Within DFT-r2SCAN, strontium digallide (P6/mmm, hexagonal) (+4.5% uniaxial strain along [1-100]) is found to have a density of states within about 0.2 eV of the Fermi energy of 0.413 states/eV per atom, a mean Fermi velocity ⟨vF⟩ of 5.654 10⁵ m/s and an applied uniaxial stress (σ > 0 for tension) of 4.676 GPa.

AISe (P4_2/m, tetragonal) was studied in DFT-HSE06, where its volume per atom equals 38.4 A^3/atom. In the lab, AgInSe2 (I-42d) shows a volume of 27.27 Å³/atom (diffraction).

4H-stannic sulfide (P6_3mc, hexagonal) (+1% uniaxial strain along [11-20]) was studied in rev-vdW-DF2, where its median energy of optical transitions equals 4.787 eV, its strain energy equals 0.724 meV per atom and its applied uniaxial stress (σ > 0 for tension) equals 1.054 GPa.

Ba2O4Ta (I4/mmm, tetragonal) was studied in DFT-r2SCAN, where its formation enthalpy equals -3.05 eV per atom.